DFT results

compound  space group  method  B0 (AFQMC) [GPa]  volume from auxiliary-field quantum Monte Carlo [Å³ per atom]  experiment
Na2LiAlF6  P21/c  AFQMC on the volume (with the RPA's size correction and r²SCAN's curve)  67  10.39  volume 10.63 Å³/atom (293 K, diffraction)